Simulation summary

PBEsol run on triclinic BiPbP12 (bismuth lead phosphide) (#2) finished: N(E) within ~0.4 eV of E_F = 0.374 states/eV per atom
r²SCAN run on α-Sr2VO4 (I4/mmm) finished: volume per atom = 13 Å³ per atom; vs experimental value: volume = 13.22 Å³/atom (diffraction)
PBE+D3 run on trigonal Sn5SiC6 (#157) (remark: doubtful: it includes the strain energy of another functional's geometry) finished: formation energy per atom = 0.6 eV atom⁻¹
PBEsol run on rhombohedral intermetallic RhPd(10-11) surface (#166), 9.3 Å film finished: surface formation energy = 2.2 J/m^2
HSE06@PBE run on monoclinic Ga3AlP3As(010) surface (#8), 7.9 Å film finished: calculated band gap = 2.0 eV
PBEsol run on cubic BN(110) surface (#216), 6.4 Å film finished: average nearest-neighbor distance ⟨d_NN⟩ = 1.506 Å, film thickness t from the outermost nuclear positions = 5.103 Å, minimum interatomic distance = 1.454 Å
SevenNet-0 (machine-learned potential) run on CsCl-type LiAg(110) surface, 11.1 Å film finished: surface formation energy = 0.5 J/m^2
PET-MAD-S 1.6 (machine-learned potential) run on hexagonal ZrRuSi (zirconium ruthenium silicide) (#189) finished: volume per atom = 16 Å³ per atom; vs experimental value: volume = 15.78 Å³/atom (diffraction)
PBE run on rhombohedral ScInN2 (scandium indium nitride) (#166), (10-10) facet, 5.6 Å film finished: work function = 4.5 eV
HSE06@PBE run on monoclinic SnSSe (#8), two-dimensional structure, 1 layer finished: calculated lowest direct bandgap = 1.610 eV
PBE run on hcp Cu(0001) surface (#194), 8.2 Å film finished: N(E) within ~0.2 eV of E_F = 0.361 states/eV per atom
LDA run on CdPb (R-3m), (11-20) surface, 8.5 Å film finished: N(E) within ~0.2 eV of E_F = 0.545 states/eV per atom